Simulation summary

MgCdZnTe2Se (C2) by DFT (PBEsol) (remark: without LO-TO splitting) => highest Γ-point phonon frequency 290 1/cm
As1 Cu1 Na2 S4 (I-42m) by MACE-MPA-0 (machine-learned potential) (remark: doubtful: the cell is unstable against strain in DFT) => Hill shear modulus 7.02 GPa, Young's modulus E in the Hill approximation 19.74 GPa, elastic constant C11 42.05 GPa, elastic constant C12 30.23 GPa, elastic constant C13 27.59 GPa, elastic constant C33 60.48 GPa
rhombohedral Sb2Te3 (R-3m), +0.8% uniaxial strain along [1-100] by r2SCAN+D3(BJ) (remark: without LO-TO splitting) => highest Γ-point phonon frequency 172 1/cm; vs measured: unstrained Sb2Te3 (rhombohedral, R-3m): highest zone-centre phonon = 165 cm⁻¹ (Raman spectroscopy)
InAlGa2O6 (Cm) by HSE06 hybrid DFT => computed minimum direct energy gap 4.160 eV
Hg4S2SeTe (P3m1) by DFT (PBEsol) => bulk modulus 51 GPa
Sc2S2Se (Immm) by PET-OMAD-S (machine-learned potential) => mean atomic volume 22 Å³/atom
La5YIn2N2 (I4/mmm) by HSE06 hybrid DFT (remark: without LO-TO splitting) => highest Γ-point phonon frequency 373 1/cm
Al1 Au2 Zr1 (Fm-3m) by PBEsol+SOC => electronic density of states near the Fermi level (within about 0.2 eV) 0.344 states/eV per atom, mean Fermi velocity ⟨vF⟩ 6.880 10⁵ m/s
Cl4 Hf1 Zr1 (Pm) by TPSSh (remark: doubtful: it includes the strain energy of another functional's geometry) => formation energy referenced to the R3m phases of ZrCl2 and HfCl2 -0.028 meV/atom
Ba2 La1 S3 (P-3m1) by DFT-LDA => electronic density of states near the Fermi level (within about 0.2 eV) 0.316 states/eV per atom
Ti2Sn (I4/mmm) by N12 => bulk resistivity × MFP, basal plane 19.98 10⁻¹⁶ Ω m², out-of-plane (c-axis) ρλ product 12.29 10⁻¹⁶ Ω m²
Mg1 S3 Se3 Zn5 (P3m1), +1.2% biaxial strain in the (0001) plane by r2SCAN meta-GGA => static relative permittivity 9
Ba2 Cu1 Zn1 (P4/mmm) by PET-MAD-S 1.6 (machine-learned potential) => heat of formation -0.1 eV atom⁻¹
Co1 F6 Mn1 (R-3) by r2SCAN meta-GGA (remark: not the ground state) => ρ_calc 4.000 g cm⁻³, mean distance to the closest neighbouring atom 1.842 Å, cell length a 4.990 Å, c 13.16 Å, average distance from the Co site to its 6 nearest neighbors 1.995 Å
F1 Gd1 Te1 (P4/nmm) by r2SCAN meta-GGA => θD from elastic constants 261.4 K
Cd1 La1 Mg1 Sc1 (F-43m) by HSE06 hybrid DFT => bulk modulus 49 GPa
ThCr2Si2-type BaRh2As2 by PBEsol+DMFT => largest persistent d-electron local moment in the paramagnet 0.081 Bohr magnetons, instantaneous d-shell moment (maximum over sites) 1.212 Bohr magnetons, quasiparticle mass enhancement 1.076
wolframite-type MgWO4 (P2/c) by HSE06 hybrid DFT => min. optical phonon freq. at Γ (imag. as negative) 97.40 1/cm
Ti3Zn2Ga (P4/mmm) by SOGGA => mean atomic volume 15 Å³/atom
BeZnS2 (Cm) by DFT (PBEsol) => heat of formation -1.0 eV atom⁻¹
AlInO2Cl2 (Pmm2) by HSE06+D3(BJ) => mean atomic volume 17 Å³/atom
Hf1 S3 Se1 Zr1 (Pm) by HSE06+D3 => shortest S–X distance (X in the first shell) 2.526 Å, largest S–ligand distance in the first coordination shell 2.561 Å
zinc-blende BP, +1.5% shear strain between [001] and [110] by DFT (PBEsol) (remark: without LO-TO splitting) => highest Γ-point phonon frequency 818 1/cm; vs measured: unstrained BP (zinc blende, F-43m): highest zone-centre phonon = 794 cm⁻¹ (300 K, Raman scattering)
B2 Co3 La1 (P6/mmm) by WC => electronic density of states near the Fermi level (within about 0.4 eV) 0.615 states/eV per atom
Pd2Pt3Ag4 (Fmm2) by DFT (PBEsol) => mean atomic volume 15 Å³/atom
anatase-type ZrO2 by DFT (PBEsol) => relative total energy (P21/c phase taken as zero) 52.02 meV/atom
Ru5 Si4 Ti1 (P4/mmm) by optB88-vdW => electronic density of states near the Fermi level (within about 0.2 eV) 0.282 states/eV per atom
Cl1 N1 O1 (P21/c) by HSE12 => computed minimum direct energy gap 3.213 eV
In1 Ni1 Ti1 (P63/mmc) by DFT (PBEsol) => electronic density of states near the Fermi level (within about 0.2 eV) 0.743 states/eV per atom, Hill shear modulus 43.44 GPa, Young's modulus E in the Hill approximation 117.9 GPa, elastic constant C11 222.4 GPa, elastic constant C12 139.1 GPa, elastic constant C13 84.93 GPa
Sc3Co2Ga (P4/mmm), -3.6% uniaxial strain along [001] by r2SCAN meta-GGA => min. optical phonon freq. at Γ (imag. as negative) 109.2 1/cm
Hf1 N2 Nb1 (P-3m1) by r2SCAN meta-GGA => ρ_calc 11.18 g cm⁻³, mean distance to the closest neighbouring atom 2.221 Å, cell length a 3.056 Å, c 11.00 Å, average distance from the Nb site to its 6 nearest neighbors 2.230 Å
Cs3 La1 S6 Y2 (Cm) by PET-OMat-S (machine-learned potential) => heat of formation -1.9 eV atom⁻¹